Formula  Space group  System  Method  Volume per atom [Å3/atom]  measured
Ag<sub>3</sub>Cu<sub>3</sub>Sn<sub>2</sub>  Pm, No. 6  -  PBEsol  16.1  -
Cd2Hg2SeTe3  Pmm2  -  Stillinger-Weber (force field)  32.3  -
AsClCu<sub>2</sub>  P3m1, No. 156  -  MACE-MPA-0 (machine-learned potential)  19.5  -
Al<sub>5</sub>Co<sub>2</sub>  P6<sub>3</sub>/mmc, No. 194  +3% equibiaxial strain in (0001)  PBEsol  14.1  unstrained Al5Co2 (P63/mmc): volume 13.67 Å³/atom (diffraction)
zinc-blende cadmium sulfide  F-43m, No. 216  uniaxial [001] strain of -2%  PBE+D3  25.5  unstrained CdS (F-43m): volume 24.81 Å³/atom (diffraction)
La2Ir2Ga3Sb3  Cm  -1% biaxial strain in the (001) plane  PET-MAD-S 1.6 (machine-learned potential)  22.6  -
MgSe<sub>2</sub>Zn  P3m1, No. 156  P3m1-type order, 50% pairs of dissimilar atoms  PET-MAD-S 1.6+D3(BJ) (machine-learned potential)  24.1  -
O<sub>5</sub>TaV  Cm, No. 8  -  PBEsol  12.9  O5TaV (Pnma): volume 16.19 Å³/atom (diffraction)
FeKSe<sub>2</sub>  C2/c, No. 15  -0.75% equibiaxial strain in (001)  PBEsol  25.3  -
HfMo<sub>2</sub>N<sub>4</sub>W  C2/m, No. 12  -  r2SCAN  10.5  -
rutile iridium oxide  -  -  PBE  10.8  volume 10.68 Å³/atom (diffraction)
sodium bismuth titanate (NaBiTi<sub>2</sub>O<sub>6</sub>)  C2/m, No. 12  -2% equibiaxial strain in (100)  CHGNet 0.3.0 (machine-learned potential)  15.6  -
CoFe<sub>2</sub>In<sub>16</sub>Y<sub>4</sub>  P4/mmm, No. 123  -  PBE  23.2  -
MoTa<sub>3</sub>Te<sub>8</sub>  P-6m2, No. 187  -  optB88-vdW  28.5  -
BaCaTi2O6  P4/mmm  +0.75% uniaxial strain along [100]  PBEsol  12.0  -
Ga<sub>7</sub>Te<sub>10</sub>  R32, No. 155  pressurized to 4 GPa  PBEsol  27.4  Ga7Te10 (R32) at ambient pressure: volume 31.10 Å³/atom (diffraction)
ReRh  P4/mmm, No. 123  uniaxial [110] strain of +2%  PET-OMAD-S (machine-learned potential)  14.0  -
C<sub>4</sub>GeSi<sub>5</sub>  Cm, No. 8  +1.6% equibiaxial strain in (001)  PET-OMAD-S (machine-learned potential)  12.2  -
K2BaMgP2O8  P-3m1  -  SevenNet-0+D3(BJ) (machine-learned potential)  13.3  -
Bi2AlN3  P-3m1  at 3 GPa  PBE  13.8  -
hcp Li  P63/mmc  -  WC  20.3  volume 21.34 Å³/atom (78 K, diffraction)
TiGeO4  P-421m  -0.75% biaxial strain in the (001) plane  PBE  10.1  -
Na2Sb4O11  R-3c  +1% biaxial strain in the (10-10) plane  PBEsol  12.1  -
zirconium titanate (ZrTiO<sub>4</sub>)  Cm, No. 8  -  PET-OMAD-S (machine-learned potential)  13.3  -